Calculated properties

Crystal	Space group	Case	Theory	Result	experiment
Pd2ZnIn	P4/mmm	neutral missing Zn atom, periodic cell with 32 atoms	r2SCAN	density of states within about 0.4 eV of the Fermi energy 0.369 states/eV per atom	-
ZrSSe	P2/m	atomically thin sheet, N = 3 layers	vdW-DF	calculated energy gap 0.6 eV	bulk ZrSSe (alloy, P-3m1): band gap = 1.32 eV (optical absorption)
Ti3TaGe2Si6	C222	-	BEEF-vdW	density of states within about 0.4 eV of the Fermi energy 0.296 states/eV per atom	-
Hf6N5(110)	C2/m	slab thickness = 4.6 Å	r²SCAN+rVV10	density of states within about 0.2 eV of the Fermi energy 0.536 states/eV per atom	-